{"compound": "tellurium(VI) oxide", "space_group": "C2/m", "method": "evGW0@r2SCAN", "calculated band gap [eV]": 5.38, "experiment": "TeO3 (R-3c): band gap = 3.1 eV (reanalysis of a published diffuse reflectance spectrum)"}
{"compound": "intermetallic HfNiAuAl", "space_group": "P-3m1", "method": "r2SCAN+rVV10", "density of states within about 0.2 eV of the Fermi level [states/eV per atom]": 0.431}
{"compound": "indium gallium arsenide InGa₂As₃", "space_group": "C2", "system": "(100) surface plane, film thickness 18.4 Å", "method": "DFT-HSE06", "calculated smallest direct gap [eV]": 1.270}
{"compound": "D019 GaFe₃", "space_group": "P6₃/mmc", "system": "substitutional silver on the iron site, 16.7% Ag substitution", "method": "DFT-r2SCAN", "density of states within about 0.4 eV of the Fermi level [states/eV per atom]": 0.530, "spin polarisation near the Fermi level [%]": -38.56, "net spin moment of the cell [μB]": 13.09, "largest spin moment on one atom [μB]": 2.804}
{"compound": "Al4PAsSb2", "space_group": "Amm2", "method": "WC", "volume [Å³/atom]": 25.5}
{"compound": "C54 TiSi2", "space_group": "Fddd", "system": "Re substituting for Si, 1 in 24", "method": "DFT-r2SCAN", "density of states within about 0.4 eV of the Fermi level [states/eV per atom]": 0.380}
{"compound": "Sc₂SbO₂", "space_group": "I4/mmm", "system": "substitutional bismuth on the antimony site, substituted fraction x = 1/5", "method": "rev-vdW-DF2", "density of states within about 0.4 eV of the Fermi level [states/eV per atom]": 0.134}
{"compound": "yttrium lutetium tantalum oxide YLuTa₂O₈", "space_group": "I-4", "method": "DFT-r2SCAN", "onset of strong absorption (10 per μm) [eV]": 5.283, "reflectance at 589 nm [%]": 13.68, "refractive index at 589 nm": 2.174, "extinction coefficient at 589 nm": 0.000, "refractive index at 193 nm": 2.411, "extinction coefficient at 193 nm": 0.873}